{"formula": "Ti4Si3Ge", "sg": "P2/m", "case": "-0.75% uniaxial strain along [100]", "xc": "PET-MAD-S 1.6 (machine-learned potential)", "remark": "doubtful", "energy relative to the unstrained structure [meV atom⁻¹]": 0.295, "tension-positive uniaxial stress [GPa]": -0.795}
{"formula": "Fe3Co2Pd", "sg": "Cmmm", "xc": "DFT (PBEsol)", "magnetic moment per atom [Bohr magnetons per atom]": 2.07}
{"formula": "trigonal Cd4Mg2S3Se3", "sg": "P3m1", "xc": "rSCAN", "remark": "doubtful: it includes the strain energy of another functional's geometry", "formation energy [eV atom⁻¹]": -1.02}
{"formula": "monoclinic GeSi2O6", "sg": "C2", "xc": "DFT (PBEsol)", "smallest first-neighbour distance of oxygen [Å]": 1.623, "maximum first-shell bond length around oxygen [Å]": 1.743}
{"formula": "trigonal Hf4Mo2BN", "sg": "P-3m1", "xc": "RPBE", "DOS near E_F (about ±0.2 eV) [states/eV per atom]": 0.951}
{"formula": "Al2GeSiO7", "sg": "Cm", "xc": "r2SCAN meta-GGA", "remark": "doubtful", "reciprocal of the direction-averaged inverse hole effective mass [m_0]": 1.919}
{"formula": "rhombohedral CoNi3Si4", "sg": "R3", "case": "under biaxial strain of +2% in the (0001) plane, other dimensions fixed", "xc": "DFT (PBEsol)", "DOS near E_F (about ±0.2 eV) [states/eV per atom]": 0.349}
{"formula": "monoclinic Ga3Al3N4P2", "sg": "Cm", "xc": "DFT (PBEsol)", "V/N [Å³ per atom]": 13.5}
{"formula": "monoclinic In2Ga5AlN8", "sg": "Cm", "case": "+1.5% (100) biaxial strain", "xc": "GLLB-SC", "calculated minimum direct energy gap [eV]": 2.221}
{"formula": "NiO", "sg": "R-3m", "xc": "RPBE", "V/N [Å³ per atom]": 9.5, "measured": "NiO (Fm-3m): volume = 9.11 Å³/atom (diffraction)"}
{"formula": "trigonal MgCd2Zn5S8", "sg": "P3m1", "case": "keeping the MgCd2Zn5Se8 lattice", "xc": "DFT (PBEsol)", "calculated band gap [eV]": 1.05}
{"formula": "TiTa2Al9", "sg": "Fmmm", "xc": "EAM (force field)", "bulk modulus B_0 [GPa]": 48}
{"formula": "Ga2AlAs2Sb", "sg": "Imm2", "case": "+2.25% uniaxial strain along [100]", "xc": "r2SCAN meta-GGA", "unit-cell parameter a [Å]": 4.220, "unit-cell parameter b [Å]": 4.130, "unit cell dimension c [Å]": 17.31, "ρ_calc [g/cc]": 4.823, "average nearest-neighbor distance [Å]": 2.514, "smallest first-neighbour distance of antimony [Å]": 2.624}
{"formula": "orthorhombic AgInBi2", "sg": "Immm", "xc": "SCAN", "calculated band gap [eV]": 0.00}
{"formula": "luzonite-type InGa3As4", "case": "+1.2% (001) biaxial strain", "xc": "PET-OMAD-S+D3(BJ) (machine-learned potential)", "energy relative to the unstrained structure [meV atom⁻¹]": 1.815, "avg. in-plane stress (+ = tension) [GPa]": 1.025}
{"formula": "tetragonal BiFeO2S", "sg": "P4mm", "xc": "HSE06 hybrid DFT", "calculated band gap [eV]": 2.69}
{"formula": "monoclinic PtNi2IrGe2Si2", "sg": "Pm", "xc": "DFT-LDA", "remark": "doubtful: it includes the strain energy of another functional's geometry", "formation energy [eV atom⁻¹]": -0.50}
{"formula": "monoclinic PdBr2", "sg": "C2/c", "xc": "PBE0@PBE", "calculated minimum direct energy gap [eV]": 2.960}
{"formula": "monoclinic Pb4SSeTe2", "sg": "P2/m", "case": "strained +5.4% in shear between [100] and [010]", "xc": "DFT-LDA", "calculated band gap [eV]": 0.00}
{"formula": "rhombohedral Li6TeO6", "sg": "R-3", "case": "+2.4% (0001) biaxial strain", "xc": "DFT (PBE)", "calculated minimum direct energy gap [eV]": 3.325}
{"formula": "HfGeSi4N8", "sg": "Pm", "xc": "GFN1-xTB (tight binding)", "remark": "doubtful", "reciprocal of the direction-averaged inverse hole effective mass [m_0]": 3.662}
{"formula": "tetragonal Ca2NiSi2O7", "sg": "P-42_1m", "xc": "r2SCAN meta-GGA", "magnetic moment per atom [Bohr magnetons per atom]": 0.17}
{"formula": "orthorhombic Te2MoO9", "sg": "Cmmm", "xc": "DFT-LDA", "remark": "doubtful: the gap is so narrow that the bands may be inverted", "m_e* [m_0]": 0.36}
{"formula": "beta-MoSi2", "sg": "P6_222", "case": "+3% (0001) biaxial strain", "xc": "HSEsol", "calculated minimum direct energy gap [eV]": 0.869}
{"formula": "CuPt-ordered GaAlAs2", "case": "-3% axial strain in the [1-100] direction", "xc": "DFT (PBE)", "unit-cell parameter a [Å]": 3.988, "unit cell dimension c [Å]": 20.01, "ρ_calc [g/cc]": 4.371, "average nearest-neighbor distance [Å]": 2.460, "smallest first-neighbour distance of gallium [Å]": 2.465, "maximum first-shell bond length around gallium [Å]": 2.497}
{"formula": "GeSi5", "sg": "C2/m", "case": "-1.5% uniaxial strain along [010]", "xc": "GFN1-xTB (tight binding)", "calculated band gap [eV]": 0.16}
{"formula": "cubic FeSe", "sg": "Fm-3m", "xc": "PET-OMat-S (machine-learned potential)", "remark": "not the ground state; doubtful: it includes the strain energy of another functional's geometry", "formation energy [eV atom⁻¹]": 0.08, "measured": "FeSe (P4/nmm): formation enthalpy = -69 kJ/mol (298 K)"}
{"formula": "PdNiTe4", "sg": "P2/m", "case": "+1.5% biaxial strain in the (001) plane", "xc": "vdW-DF-C09", "V/N [Å³ per atom]": 23.9}
{"formula": "orthorhombic HfSnSe4", "sg": "Imma", "case": "keeping the HfSnS4 lattice", "xc": "DFT (PBEsol)", "remark": "without LO-TO splitting", "highest optical phonon frequency at Γ [cm-1]": 238}
{"formula": "trigonal Sn5Si7", "sg": "P3m1", "xc": "HSE06 hybrid DFT", "remark": "doubtful: the k-points may have missed a band edge, or a crossing of bands", "calculated band gap [eV]": 0.32}
{"formula": "NiWO4", "sg": "P2/c", "case": "spins alternating (100) planes", "xc": "SCAN", "largest on-site spin moment [μB]": 1.659, "measured": "NiWO4 (P2/c): ordered moment = 2.25 μB (for Ni, by neutron diffraction, on a single crystal)"}
{"formula": "trigonal Al4TeSeS2", "sg": "P3m1", "xc": "DFT-LDA", "remark": "doubtful: the gap is so narrow that the bands may be inverted", "reciprocal of the direction-averaged inverse hole effective mass [m_0]": 0.297}